Computed values

Crystal	Symmetry	System	Functional	Remark	Result	experiment
ordered TiSe$_{0.5}$S$_{1.5}$	-	2D sheet	DFT (PBEsol)	-	ionization potential 6.36 eV	-
SrAl$_{2}$Si$_{2}$	P-3m1	(10-11) slab, 6.5 Å thin film	DFT (PBEsol)	-	surface energy 0.68 J/m²	-
D022 VAl$_{3}$	-	(100) slab, 5.7 Å thin film	DFT (PBE)	-	density of states within about 0.2 eV of the Fermi level 0.699 states/eV per atom; spin polarisation near the Fermi level -15.16 %; largest spin moment on one atom 0.731 μB	-
TiSi	Cmmm	(010) surface, 10.3 Å film	DFT (PBE)	doubtful: it includes the strain energy of another functional's geometry	surface energy 1.12 J/m²	-
ordered Mg$_{0.5}$Zn$_{0.5}$	C2/m	(001) slab, 4.6 Å thin film	PET-MAD-S 1.6 (machine-learned potential)	-	surface energy 0.91 J/m²	-
LaAlH$_{6}$	R-3m	(11-20) slab, 12.9 Å thin film	DFT (PBEsol)	-	electron affinity 3.18 eV	-
ordered Sn$_{0.25}$Si$_{0.5}$Ge$_{0.25}$O$_{2}$	P-1	-	DFT (PBEsol)	-	bulk modulus 245 GPa	-
ZrTa$_{4}$C$_{5}$	Immm	(010) slab, 4.5 Å thin film	DFT (PBE)	-	work function 3.18 eV	Ta0.8Zr0.2C (alloy): work function = 4.01 eV (polycrystal, 1800 K, effective work function for A = 120 A/cm2/K2, vacuum hot-pressed, thermionic emission)
SnGeSi$_{4}$	Imm2	neutral Si vacancy (V$_{Si}$) (next to 2 Ge and 2 Si), 30-atom supercell, referenced to the pure elements	SevenNet-l3i5 (machine-learned potential)	-	defect formation energy 2.33 eV	-
MgAu2PbSn2	R3m	Ge substituting for Sn (3-fold site), 12.5% Ge	DFT (PBEsol)	-	density of states within about 0.4 eV of the Fermi level 0.399 states/eV per atom	-
Sb2Te3	R-3m	-	PBE+D3(BJ)	-	energy of formation -0.12 eV per atom	formation enthalpy = -56.5 kJ/mol (rhombohedral, 298 K)
PbCd$_{2}$S$_{3}$	Imm2	-	DFT (PBEsol)	-	energy of formation -0.51 eV per atom	-
Mg$_{3}$H$_{4}$O$_{5}$	P-3m1	neutral H vacancy (V$_{H}$) (site 2 of 2), 48 atoms per supercell	rev-vdW-DF2	-	mean outward shift of the defect site's first shell of neighbours -0.202 Å; largest shift of a host atom 0.414 Å	-
YScAlN$_{3}$	P3m1	(11-20) slab, 6.3 Å thin film	DFT (PBE)	-	ionization potential 3.30 eV	-
Co$_{2}$PtNi$_{3}$Si$_{6}$	Pm	-	DFT (r2SCAN)	-	density of states within about 0.4 eV of the Fermi level 0.259 states/eV per atom	-
LiCd	R-3m	-	DFT (PBEsol)	-	lattice constant a 3.000 Å; lattice constant c 14.37 Å	-
TiMoN	I-4m2	-	DFT (LDA)	-	density of states within about 0.2 eV of the Fermi level 0.569 states/eV per atom	-
HgZnSTe	R3m	-	DFT (r2SCAN)	-	lattice constant a 4.269 Å; lattice constant c 20.70 Å	-
ordered Hf$_{0.75}$Zr$_{0.25}$Se$_{2}$	C2/m	2D sheet, 2 layers thick	r2SCAN+D3(BJ)	-	cleavage energy 0.36 J/m²	-
InCu3O2	R-3m	(0001) surface, 9.7 Å film	DFT (PBEsol)	-	theoretical band gap 0.00 eV	-
ordered MgGe$_{0.5}$Si$_{0.5}$N$_{2}$	P2$_{1}$	-	DFT (LDA)	-	volume 11.1 Å³ per atom	-
GeSi$_{2}$N$_{4}$	P2$_{1}$/m	(010) slab, 5.9 Å thin film	DFT (PBEsol)	-	surface energy 2.52 J/m²	-
MgPb	P4/mmm	(110) surface, 15.7 Å film	PW91	doubtful: it includes the strain energy of another functional's geometry	surface energy 0.45 J/m²	-
BaAl$_{4}$	I4/mmm	Rb at the Ba position (Rb$_{Ba}$), site fraction 1/5	DFT (PBE)	doubtful: it includes the strain energy of another functional's geometry	substitution energy 1.70 eV	-
ordered NiSi$_{0.5}$Ge$_{0.5}$	Pmc2$_{1}$	(010) slab, 17.3 Å thin film	DFT (PBE)	-	work function 4.32 eV	-
Bi$_{3}$SbTe$_{6}$	Pm	2D sheet, thickness 1 layer	HSE06@PBE	-	electron affinity 4.07 eV	-
TiCu	Amm2	-	SevenNet-0 (machine-learned potential)	-	energy of formation -0.08 eV per atom	TiCu (P4/nmm): formation enthalpy = -19.2 kJ/mol, or -0.0995 eV/atom (powder, high-temperature calorimetry)
NiAs-type ScTe	-	S at the Te position (S$_{Te}$), 5.56% S-doped, under +1% (0001) epitaxial strain	DFT (PBEsol)	-	density of states within about 0.4 eV of the Fermi level 0.738 states/eV per atom	-
Pd	Fm-3m	neutral Pd interstitial, 27-atom cell	DFT (r2SCAN)	doubtful	density of states within about 0.4 eV of the Fermi level 1.449 states/eV per atom	-
SrIn$_{2}$As$_{2}$	P6$_{3}$/mmc	P at the As position (P$_{As}$), site fraction 1/12	PBE0@PBE	doubtful: the k-points may have missed a band edge, or a crossing of bands	theoretical widest gap near the Fermi level 0.324 eV; theoretical gap between filled and empty levels 0.324 eV	-
Ca3AsPO8	R3m	-	DFT (PBEsol)	-	energy of formation -2.61 eV per atom	-
BiTeCl	P6$_{3}$mc	neutral Bi-on-Te antisite defect (Bi$_{Te}$), -1% biaxial strain in the (0001) plane of the ordered structure, 24-atom supercell	hybrid DFT (HSE06)	-	theoretical widest gap near the Fermi level 1.508 eV; theoretical gap between filled and empty levels 0.000 eV	BiTeCl (P63mc): band gap = 0.77 eV (an absorption edge that doping may raise slightly, at 5 K, by infrared transmission, on thin flakes)